Computed values

Sn2CO6 (space group C2, #5) | PBE+rVV10L (remark: doubtful: it relaxed to a cell whose proportions differ from the given one's by over 8%) | computed smallest direct gap: 1.782 eV
SnGe3Si12 (space group Cm), +2.4% biaxial strain in the (100) plane, other dimensions held | HSE06@PBE | computed smallest direct gap: 1.044 eV
ScBN2 (space group Pmn2_1, #31) | GW (G0W0@PBE) | computed smallest direct gap: 1.823 eV
AlTaO4 (space group P-421m) | revPBE | computed smallest direct gap: 3.691 eV
rhombohedral graphite (carbon) (space group R-3m, #166), started as R-3m (form 1) | LDA (remark: doubtful: the gap is so narrow that the bands may be crossed or inverted) | computed smallest direct gap: 0.020 eV [measured: C (diamond, Fd-3m): smallest direct gap 7.4 eV (298 K)]
TiSiO4 (space group Cmmm), +1% biaxial strain in the (001) plane | r2SCAN | computed smallest direct gap: 1.499 eV
ordered Hf0.5Zr0.5O2 (space group R-3m, #166) | PBEsol | computed smallest direct gap: 3.665 eV
Ga2AlN3 (space group P6_3mc, #186) | GW (G0W0@PBEsol) | computed smallest direct gap: 3.884 eV [measured: Ga2AlN3 (alloy, P63mc): band gap 4.09 eV (film, photoluminescence peak)]